Cd3SSe2(010) slab (space group Imm2, orthorhombic), t_film = 6.4 Å
functional: HSE06@PBE
conduction band minimum below the vacuum level: 3.9 eV

ordered Si0.5Ge0.25Sn0.25 (space group P3m1, trigonal)
functional: AM05
remark: doubtful
density of electronic states g(E) within roughly 0.2 eV on either side of the Fermi level: 0.093 states/eV per atom

TiHfCN (space group P4/mmm, tetragonal), W replacing Ti, 1 out of 8
functional: PBE
substitution energy: 2.4 eV

rocksalt PbTe(001) slab (space group Fm-3m, cubic), t_film = 9.7 Å
functional: HSE06
computed VBM–CBM gap: 1.2 eV
experiment: bulk PbTe (Fm-3m): band gap = 0.3 eV (approximate)

ordered ZnS0.5Se0.5(11-20) slab (space group P3m1, trigonal), t_film = 7.8 Å
functional: revTPSS
VBM depth below vacuum: 6.0 eV

α-NaAlO2, neutral Al monovacancy, +1.2% biaxial epitaxial strain on (0001) (ordered-phase indexing), 28-atom simulation cell, elemental phases as reference
functional: SevenNet-0 (machine-learned potential)
defect formation enthalpy ΔHf: 11.4 eV

AuCuSn2(11-20) slab (space group P-3m1, trigonal), t_film = 4.2 Å
functional: SevenNet-l3i5 (machine-learned potential)
specific surface energy: 0.6 J/m²

ordered Mg0.5Zn0.25Hg0.25S0.25Te0.75 (space group Pmm2, orthorhombic)
functional: PBEsol+U
computed VBM–CBM gap: 0.5 eV

rhombohedral LaOF(11-20) slab (space group R-3m, rhombohedral), t_film = 4.0 Å
functional: WC
conduction band minimum below the vacuum level: 0.6 eV

rutile SnO2(001) slab (space group P42/mnm, tetragonal), t_film = 4.8 Å
functional: vdW-DF-cx
conduction band minimum below the vacuum level: 6.0 eV
experiment: SnO2 (P42/mnm): electron affinity = 4.8 eV

rhombohedral BiFeO3
functional: optB88-vdW
highest spin magnetic moment among all atomic sites: 3.614 μB
experiment: ordered moment = 4.11 μB (rhombohedrally distorted perovskite, single crystal, for Fe)

RuTi, (110)-oriented film, ~9 Å thick, outermost Ru replaced by Ir
functional: LDA
computed VBM–CBM gap: 0.0 eV

Al3PAsSb(010) slab (space group Cm, monoclinic), t_film = 4.1 Å
functional: revPBE
conduction band minimum below the vacuum level: 3.5 eV

Ga2BP3 (space group Pm), In substituting for Ga (site 4 of 4), 1 in 8
functional: PBE
a: 6.448 Å
b lattice parameter: 3.668 Å
cell parameter along the c axis: 9.090 Å
mean dopant-site bond length (CN = 4): 2.448 Å
relative variation of the volume per atom: 2.442 %

Fe3Ni2 (space group C2/m), (100) surface, 17.4 Å film
functional: PBEsol
density of electronic states g(E) within roughly 0.2 eV on either side of the Fermi level: 1.042 states/eV per atom
spin polarization near the Fermi level: -68.29 %
highest spin magnetic moment among all atomic sites: 2.756 μB

Bi2Te3-type In2Te3(11-20) slab (space group R-3m, rhombohedral), t_film = 8.6 Å
functional: PBEsol
VBM depth below vacuum: 4.9 eV